Calculated properties

Calculations on β-As₂Te₃ (space group R-3m) (-4.5% [0001] uniaxial strain) with CHGNet 0.3.0+D3(BJ) (machine-learned potential) yield a volume of 26.8 Å³ per atom. When unstrained As2Te3 (C2/m) is measured, the volume is 28.45 Å³/atom (diffraction). With PBEsol, we obtain for BaMgO2 (space group P3121) a lowest optical phonon at the zone centre (negative if imaginary) of 76.69 cm⁻¹, a mean electronic relative permittivity of 3.715, a long-wavelength refractive index (mean over directions) of 1.927 and a birefringence (extraordinary less ordinary index) of 0.023. With vdW-DF, we obtain for orthorhombic TaZr₃CN₃ (space group Pmm2) a formation energy of -1.58 eV per atom. Calculations on cubic TiIrCoIn (space group F-43m) (at the lattice parameters of ScIrCoIn) with OFR2 yield a density of states within about 0.2 eV of the Fermi level of 0.382 states/eV per atom, a mean Fermi velocity of 3.859 10⁵ m/s, a spin polarisation near the Fermi level of 82.49 % and a largest spin moment on one atom of 1.234 μB. With PBEsol, we obtain for cubic Ba₂AlBiO₆ (space group Fm-3m) a volume of 13.3 Å³ per atom. With vdW-DF, we obtain for monoclinic NiP₂O₆ (space group C2/m) a largest spin moment on one atom of 1.626 μB. Calculations on rhombohedral BeZn₃S₂Se₂ (space group R3m) with vdW-DF-cx yield a volume of 19.7 Å³ per atom. Calculations on cubic AcSCl (space group F-43m) (+0.5% (111) biaxial strain) with HSE06 yield a calculated band gap of 4.75 eV. With PET-OMAD-S (machine-learned potential), we obtain for cubic Nb₂CrCu (space group Fm-3m) a longitudinal speed of sound in a polycrystal of 4.958 km/s, a transverse speed of sound in a polycrystal of 1.671 km/s and an elastic Debye temperature of 231.3 K. With rev-vdW-DF2, we obtain for HfNi4 (space group I4/m) a volume of 12.4 Å³ per atom. Calculations on rhombohedral AgScSe₂ (space group R-3m) with LDA yield a volume of 20.5 Å³ per atom. With MACE-MPA-0 (machine-learned potential), we obtain for tetragonal Ta₅Ru₃ (space group P4/mmm) a lowest optical phonon at the zone centre (negative if imaginary) of 54.85 cm⁻¹.